First-principles data

formula  space group  method  remark  heat of formation [eV/atom]  observed
CdSbBr  P21/m  DFT-LDA  -  -0.5  -
Ba4 Bi1 O10 P3  P1  GGA-PBEsol  -  -2.4  -
B1 GaAs  -  PET-OMAD-S (machine-learned potential)  -  0.0  GaAs (F-43m): formation enthalpy = -17 kcal/mol (298 K)
Ge1 Na1 Sb1  R3m  SCAN  -  -0.2  -
In1 N6 Sc4 Y1  C2/m  PET-OMat-S (machine-learned potential)  -  -1.5  -
Cd2 Pb2 Se5 Zn1  R3m  PET-MAD-S 1.6 (machine-learned potential)  -  -0.6  -
Ag2LaAs2  P-3m1  r²SCAN  -  -0.7  -
As1 Ga2 In1 P2  Imm2  r²SCAN  -  -0.4  -
Ti2Zr4B3C  C2  PET-OMAD-S (machine-learned potential)  -  -0.4  -
Ba5 S4 Se1  C2/m  r2SCAN+rVV10  doubtful: it includes the strain energy of another functional's geometry  -2.5  -
ferruccite (NaBF4)  Cmcm  HSE  -  -3.1  formation enthalpy = -1845 kJ/mol (298 K, Kubaschewski's thermochemical tables)
IrRhAl4  C2/m  HSE  -  -0.9  -
Mo3 Nb1 Ta2  Amm2  BEEF-vdW  -  -0.1  -
KNa2TlBrCl3  Pm  SCAN  doubtful: it includes the strain energy of another functional's geometry  -1.8  -
Ag1 Mg1 Pd1 Sr1  R3m  HSE  doubtful: it includes the strain energy of another functional's geometry  -0.5  -
Nb1 O2 Sc6 Ta1  Fm-3m  GGA-PBEsol  -  -1.1  -